{"compound": "BaCo₂Al₆Si₃", "space_group": "P6/mmm", "method": "r²SCAN", "net magnetic moment [μB per atom]": 0.00}
{"compound": "Cr7O12", "space_group": "P-1", "method": "r²SCAN+U", "formation energy [eV per atom]": -2.21}
{"compound": "SrSiF6", "space_group": "P4/mnc", "method": "PBE", "density [g/cm³]": 2.73, "energy above competing phases [meV/atom]": -53, "cohesive energy [eV/atom]": 5.14}
{"compound": "LiTaS2", "space_group": "R3m", "method": "r²SCAN", "calculated least direct gap [eV]": 1.81}
{"compound": "Fe₂SbO₆", "space_group": "P4̄2₁m", "method": "r²SCAN", "net magnetic moment [μB per atom]": 0.00}
{"compound": "Na₂Ba₂(CO₃)₃", "space_group": "Amm2", "method": "r²SCAN", "calculated least direct gap [eV]": 4.98}
{"compound": "Cr₂TaNbO₈", "space_group": "Imm2", "method": "HSE06", "calculated band gap [eV]": 3.60}
{"compound": "Sc₂CoIn", "space_group": "P4/mmm", "method": "PBEsol", "remark": "the magnetic order is undecided", "largest atomic moment [μB]": 0.71, "magnetisation [T]": 0.08, "size of the spin polarisation at Fermi level [%]": 16, "lead of parallel spins over the best other order [meV per magnetic atom]": 4}
{"compound": "TmNi₄In", "space_group": "F4̄3m", "method": "PBEsol", "density [g/cm³]": 10.47, "states at Fermi level [per eV per atom]": 0.77}
{"compound": "PbSiO₃", "space_group": "Pnma", "observed": "PbSiO3 (P2/c): volume 14.79 Å³/atom (diffraction)", "method": "r²SCAN", "volume [Å³ per atom]": 15.2}
{"compound": "HfAuAl", "space_group": "P6̄m2", "method": "r²SCAN", "shear modulus [GPa]": 75, "Young's modulus [GPa]": 191}
{"compound": "Rb₂PtSb₂", "space_group": "Cmcm", "method": "PBE", "density [g/cm³]": 5.41, "energy above competing phases [meV/atom]": -67, "cohesive energy [eV/atom]": 2.96}
{"compound": "Cs₂TlBi", "space_group": "Fm3̄m", "method": "r²SCAN", "density [g/cm³]": 6.01, "energy above competing phases [meV/atom]": 233, "cohesive energy [eV/atom]": 1.65}
{"compound": "HfSb", "space_group": "P2₁3", "method": "r²SCAN", "bulk modulus [GPa]": 117}
{"compound": "CaNb₂B₆", "space_group": "P6/mmm", "method": "PBE", "bulk modulus [GPa]": 228}
{"compound": "CdGeO₃", "space_group": "R3̄c", "method": "HSE06", "calculated band gap [eV]": 2.93}
{"compound": "CsPbF3", "space_group": "R3c", "method": "HSE06", "calculated band gap [eV]": 4.79}
{"compound": "MnBe2P2", "space_group": "P-4m2", "method": "r²SCAN+rVV10", "volume [Å³ per atom]": 15.1}
{"compound": "NbOCl₃", "space_group": "P4̄2₁m", "observed": "volume 23.43 Å³/atom (diffraction)", "method": "r²SCAN+rVV10", "volume [Å³ per atom]": 22.8}
{"compound": "KSnCl3", "space_group": "Pnma", "method": "r²SCAN+rVV10", "volume [Å³ per atom]": 27.5}
{"compound": "NiMnSb₂O₆", "space_group": "P2₁/c", "method": "PBE", "volume [Å³ per atom]": 12.2}
{"compound": "Rb₃TaS₄", "space_group": "Pnma", "method": "DD-r²SCANH with spin-orbit coupling", "calculated band gap [eV]": 5.12}
{"compound": "Hf3OsC2", "space_group": "P-3m1", "method": "r²SCAN", "density [g/cm³]": 14.52, "energy above competing phases [meV/atom]": 248, "cohesive energy [eV/atom]": 7.81, "states at Fermi level [per eV per atom]": 0.40}
{"compound": "Sr₂Mn₃As₂O₂", "space_group": "I4/mmm", "method": "r²SCAN+rVV10", "formation energy [eV per atom]": -1.70}